* Pb3ZrTi2O9 (space group Pm): DFT-r2SCAN lattice constant a 5.838 Å, unit-cell edge length b 3.981 Å, c-axis lattice parameter 8.983 Å, lattice angle β of the conventional cell 104.9 °
* magnesium cyanamide (MgCN2) (space group R-3m), substitutional cobalt on the magnesium site (CoMg), 1 in 16: DFT-HSE06 lattice constant a 3.273 Å, c-axis lattice parameter 14.09 Å, doped-site bond distance d_avg, averaged over the 6 nearest neighbours 2.189 Å, ΔV/V (per-atom volumes) -0.221 %
* MgPb2Se3 (space group P-3m1), substitutional tellurium on the selenium site (TeSe) (next to 6 Pb), 1 in 12: DFT-r2SCAN lattice constant a 4.207 Å, c-axis lattice parameter 10.53 Å, doped-site bond distance d_avg, averaged over the 6 nearest neighbours 3.146 Å, ΔV/V (per-atom volumes) 1.598 %
* In6P2As3Sb (space group P1): DFT-r2SCAN lattice constant a 4.316 Å, unit-cell edge length b 7.510 Å, c-axis lattice parameter 11.46 Å
* V5S8 (space group C2/m): DFT-r2SCAN lattice constant a 11.27 Å, unit-cell edge length b 6.928 Å, c-axis lattice parameter 8.005 Å, D_calc 3.728 g cm⁻³, average nearest-neighbour interatomic distance 2.366 Å, lattice angle β of the conventional cell 133.2 °; vs measured: b = 6.65 Å (powder X-ray diffraction, on the paper's own axes), density = 3.9 g/cm³ (single crystal, F2/m setting, measured density)
* AgCuAu2Sn2 (space group C2/m), substitutional palladium on the silver site (PdAg), 1 in 6: DFT-PBEsol lattice constant a 5.797 Å, unit-cell edge length b 13.32 Å, c-axis lattice parameter 5.805 Å, doped-site bond distance d_avg, averaged over the 12 nearest neighbours 2.855 Å, ΔV/V (per-atom volumes) -0.653 %
* La4LuScO9 (space group Cm), substitutional nitrogen on the oxygen site (NO) (site 1 of 9), 1 in 18: DFT-HSE06 lattice constant a 19.01 Å, unit-cell edge length b 3.951 Å, c-axis lattice parameter 6.443 Å, average distance from the dopant site to its nearest neighbor 2.349 Å, ΔV/V (per-atom volumes) 0.794 %
* silver(I) carbonate (Ag2CO3) (space group P2_1/m), substitutional molybdenum on the silver site (MoAg), 1 in 12: DFT-r2SCAN lattice constant a 3.200 Å, unit-cell edge length b 9.722 Å, c-axis lattice parameter 4.903 Å, doped-site bond distance d_avg, averaged over the 3 nearest neighbours 2.179 Å, ΔV/V (per-atom volumes) 1.193 %
* chalcopyrite cadmium silicon phosphide: DFT-HSE06 lattice constant a 5.694 Å, c-axis lattice parameter 10.49 Å; vs measured: a = 5.678 Å
* Sc3S4 (space group Cmmm): DFT-r2SCAN lattice constant a 7.412 Å, unit-cell edge length b 10.26 Å, c-axis lattice parameter 3.684 Å
* Ca2AuAg (space group Fm-3m), substitutional lead on the gold site (PbAu), 1 in 8: DFT-r2SCAN lattice constant a 7.313 Å, doped-site bond distance d_avg, averaged over the 8 nearest neighbours 3.246 Å, ΔV/V (per-atom volumes) 1.613 %
* HfGeN2O (space group Cc): DFT-r2SCAN lattice constant a 10.18 Å, unit-cell edge length b 6.181 Å, c-axis lattice parameter 5.404 Å, D_calc 5.763 g cm⁻³, average nearest-neighbour interatomic distance 1.824 Å, lattice angle β of the conventional cell 90.51 °